DFT results

zincblende gallium monoarsenide; GW (G0W0 from PBE); theoretical band gap: 1.22 eV; vs experiment: band gap 1.43 eV (bulk)
L12 Ag₃In, -1% biaxial strain in the (001) plane; r²SCAN; theoretical band gap: 0.00 eV
VZrTi₂N₂ (Amm2); GGA-PBEsol; theoretical band gap: 0.00 eV
ruthenium diselenide (Pnnm); PBE0; theoretical band gap: 2.02 eV; vs experiment: RuSe2 (Pa-3): band gap 0.9 eV
ScCu₂ (I4/mmm); LDA (VWN); theoretical band gap: 0.00 eV
rhombohedral cadmium metatitanate; LDA; theoretical band gap: 3.03 eV; vs experiment: CdTiO3 (R-3): band gap 4.03 eV (film, 174.85 nm, UV-Vis transmission)
shandite-type Ni3Pb2Se2 (R-3m); GGA-PBEsol; theoretical band gap: 0.00 eV
BAlP2 (P3m1); HSE06@PBE; theoretical band gap: 1.12 eV
cubic dirubidium selenide, -1.2% biaxial strain in the (001) plane; GGA-PBE; theoretical band gap: 1.81 eV
cubic boron monoarsenide (F-43m), +4.5% uniaxial strain along [111]; HSE06@PBE; theoretical band gap: 1.67 eV; vs experiment: unstrained BAs (cubic (zinc blende), F-43m): band gap 1.82 eV (single crystal, 300 K, UV-visible absorption)
C54 niobium disilicide; GGA-PBEsol; theoretical band gap: 0.00 eV; vs experiment: NbSi2 (phase not stated): band gap 0 eV (metallic, no gap)
cadmium diarsenide (I4₁22); GGA-PBEsol; theoretical band gap: 0.25 eV; vs experiment: band gap 0.99 eV (300 K, optical absorption)